First-principles data

| Formula | Symmetry | Functional | Remark | Result | observed |
|---|---|---|---|---|---|
| C5H6N6 | #13 | HSE | - | calculated least direct gap 6.04 eV; calculated band gap with spin-orbit coupling 6.04 eV | - |
| NbRhPdCu | #119 | r²SCAN | metallic, and in good metals electrons carry most of the heat | bulk over shear modulus 2.71; longitudinal sound speed 5.59 km/s; transverse sound speed 2.78 km/s; mean sound speed 3.12 km/s; Debye temperature 382 K; minimum lattice thermal conductivity 1.1 W/(m K) | - |
| SrBiIn2O6 | R3 | r²SCAN | - | mean Bader basin volume (Sr) 16.8 Å³; mean Bader basin volume (Bi) 16.9 Å³; mean Bader basin volume (In) 12.0 Å³; mean Bader basin volume (O) 14.2 Å³ | - |
| Er2Ti2O5S2 | #139 | HSE | 4f levels left out | calculated band gap 1.82 eV | band gap = 1.94 eV |
| RbMgH2F | #123 | r²SCAN | - | energy above hull 25 meV/atom; cohesive energy 2.98 eV/atom; density 3.19 g/cm³ | - |
| La3Au8In3 | #71 | r²SCAN | - | volume 22.9 Å³ per atom | - |
| ZnCo(PO4)(OH) | #2 | HSE | - | sizes of the largest moments within atomic spheres (Co) 2.65 μB | - |
| BaAg2Al5 | #71 | r²SCAN | - | volume 20.7 Å³ per atom | - |